Computed values

crystal	symmetry	case	functional	remark	static dielectric constant κ	observed
TaNbN2	Imm2	-	PBE	doubtful	25.6	-
hexagonal LiI	-	-0.75% biaxial strain in the (0001) plane	PBEsol	-	5.0	unstrained LiI (Fm-3m): static permittivity = 16.85
GaAl3O6	R-3	-	PBEsol	-	10.3	-
BaSrTi2O6	P4mm	-1.5% biaxial strain in the (001) plane	PBEsol	-	91.3	unstrained Ba0.5Sr0.5TiO3 (alloy, Pm-3m): static permittivity = 1994 (ceramic, 298 K, at 100 MHz)
CsAlMo2O8	P-3m1	-	PBEsol	-	6.4	-
LiOH	P4/nmm	-1.6% uniaxial strain along [110]	PBE+D3(BJ)	-	7.2	-
NaCl-type NaI	-	-	PBEsol	-	7.2	static permittivity = 7.28 (NaCl type)
ZnSiN2	P3m1	-	LDA	doubtful	10.1	-
AgTaO3	R-3c	+1.5% uniaxial strain along [0001]	PBEsol	doubtful	273.3	unstrained AgTaO3 (R-3c): static permittivity = 150 (powder, dielectric measurement at 1 MHz)
ScGaO3	R3c	on the lattice of ScAlO3	PBEsol	-	14.4	-
CsLiWO4	I-4	-	PBE	-	6.3	-
SiC	P-6m2	-	PBE	-	10.6	SiC (α, P63mc): static permittivity = 9.7 (298 K, DC)
CaZrO3	P4mm	-	PBE	-	33.8	CaZrO3 (perovskite, Pnma): static permittivity = 28 (ceramic, approximate)
GaN	-	+1.5% biaxial strain in the (0001) plane	PBEsol	-	10.8	unstrained GaN (wurtzite, P63mc): static permittivity = 9
trirutile MgTa2O6	-	at 8 GPa	PBEsol	-	27.1	MgTa2O6 (P42/mnm) at ambient pressure: static permittivity = 30.3 (ceramic, microwave frequency)
ScInN2	P4/mmm	-	PBEsol	doubtful	61.0	-